Computed values

Calculations on Pb₂SnSe₂Te (space group P3m1) (at 1.5 GPa) with PBE (remark: doubtful: the gap is so narrow that the bands may be inverted) yield a hole effective mass m_h* harmonically averaged over directions of 0.086 mₑ. Calculations on HfW₇N₈ (hafnium tungsten nitride) (space group Cmmm) (on the lattice of HfNb7N8) with r2SCAN yield a computed E_gap of 0.00 eV. With PBE, we obtain for gallium monoarsenide an incompressibility of 60 GPa. In experiments on it, the bulk modulus is 75 GPa (cubic). With PBEsol, we obtain for GaAlP2 (space group P-4m2) (on the lattice of GaAlAs2) an average nearest-neighbor distance of 2.456 angstrom and an average nearest-neighbor distance at the 4-coordinate P site of 2.456 angstrom. Calculations on a free-standing 2D crystal of germanous oxide with LDA (VWN) yield a computed E_gap of 2.05 eV. Calculations on a free-standing 2D crystal of zirconium disulphide (+4.8% uniaxial strain in its plane, at right angles to a shortest lattice vector, other dimensions held) with LDA yield an electron affinity (EA) of 5.39 eV. With r2SCAN+D4, we obtain for In₂GaAlO₆ (indium gallium aluminum oxide) (space group P-6m2) a computed E_gap of 2.24 eV. With HSE06@PBE, we obtain for BaSrHf₂O₆ (barium strontium hafnium oxide) (space group P4/mmm) (+4.5% shear strain between [001] and [110]) a computed direct band gap of 5.423 eV. With revPBE, we obtain for lithium gallium diselenide (space group Pmn2₁) a computed E_gap of 0.88 eV. Experimentally, LiGaSe2 (Pna21) has a band gap of 3.66 eV (at 80 K, from the optical absorption edge, on a single crystal). With HSE06@PBE, we obtain for hafnium germanate (space group Cmmm) (on the lattice of HfSiO4) a computed E_gap of 3.77 eV. With GFN1-xTB (tight binding), we obtain for 10H-carborundum (space group P3m1) (-1.2% uniaxial strain along [0001]) a cell volume per atom of 11.2 Å3/atom. As measured, unstrained SiC (P3m1) has a volume of 10.34 Å³/atom (diffraction). Calculations on InB₇N₈ (space group Imm2) with vdW-DF (remark: doubtful) yield a conduction-band effective mass of 1.31 mₑ. Calculations on GdNiSi₃ (gadolinium nickel silicide) (space group P2/m) with PBE+U yield a computed band gap on the k-point mesh, which may exceed the true gap (0 if below 0.1 eV) of 0.00 eV. Calculations on RbNaLi₂O₂ (rubidium sodium lithium oxide) (space group Pmn2₁) (+2.4% uniaxial strain along [001], other dimensions held) with PBE+D4 yield a computed direct band gap of 1.641 eV. Calculations on tellurium (space group Pm-3m) (+2.25% shear strain between [100] and [001]) with r2SCAN yield a DOS near E_F (about ±0.2 eV) of 0.545 states/eV per atom, a Fermi-surface average of v_F of 16.11 10⁵ m/s, an elastic strain energy of 0.117 meV per atom and a τ of 0.078 GPa. With PBEsol, we obtain for Mo₂CrN₃ (molybdenum chromium nitride) (space group Cmc2₁) (+1.2% biaxial strain in the (001) plane) a DOS near E_F (about ±0.4 eV) of 0.636 states/eV per atom, an elastic strain energy of 5.096 meV per atom and a direction-averaged in-plane stress σ_ip (positive for tension) of 7.113 GPa.